Calculated properties

Within hybrid DFT (HSE06), InK2ScSe4 (space group P2/m) is found to have a theoretical bandgap energy of 1.59 eV.

Ba2CdP2 (space group Cmc21) was studied in r2SCAN+rVV10, where its net magnetic moment μ equals 0.00 Bohr magnetons per atom.

NiPO4 (space group P3121) was studied in DFT (r2SCAN), where its ρ equals 3.32 g/cm^3, its energy above the lowest-energy combination of other phases equals 115 meV atom⁻¹ and its cohesive energy equals 4.94 eV per atom.

herzenbergite (SSn) was studied in optB86b-vdW, where its atomic volume equals 24.4 Å³/atom. When it is measured, the volume is 24.19 Å³/atom (diffraction).

PuSiO4 (space group I41/amd) was studied in DFT (r2SCAN), where its atomic volume equals 12.6 Å³/atom.

Within DFT (r2SCAN), FeO4P (space group C2) is found to have a highest magnetic moment on any atom of 3.75 μ_B, a magnetisation μ0M of 0.00 T and a magnetic energy difference ΔE = E_other − EFM (lowest-energy other order) of -29 meV per magnetic atom. Experiment gives FeO4P (Pnma) an ordered moment of 4.15 μB (for Fe, at 2 K, by neutron diffraction, on a powder).

B2BiLuO6 (space group P21/m) was studied in hybrid DFT (HSE06), where its theoretical direct gap Eg^dir equals 5.10 eV.

CrReO3F3 (space group P1) was studied in r2SCAN+U, where its highest magnetic moment on any atom equals 2.42 μ_B, its magnetisation μ0M equals 0.00 T and its magnetic energy difference ΔE = E_other − EFM (lowest-energy other order) equals -66.9 meV per magnetic atom.

Zr3Ni7B2 (space group R-3m) was studied in DFT (r2SCAN), where its theoretical bandgap energy equals 0.00 eV.

Within DFT-PBE, WMoSi4 (space group P6222) is found to have an E_f of -0.39 eV per atom.

LiTlPo (space group Pnma) was studied in r2SCAN+rVV10, where its ρ equals 8.13 g/cm^3 and its cohesive energy equals 2.75 eV per atom.

Within vdW-DF-cx, As2S3 (space group R3c) is found to have a ρ of 3.33 g/cm^3 and an energy above the lowest-energy combination of other phases of 32 meV atom⁻¹. In experiments on As2S3 (monoclinic, P21/c), the density is 3.43 g/cm³.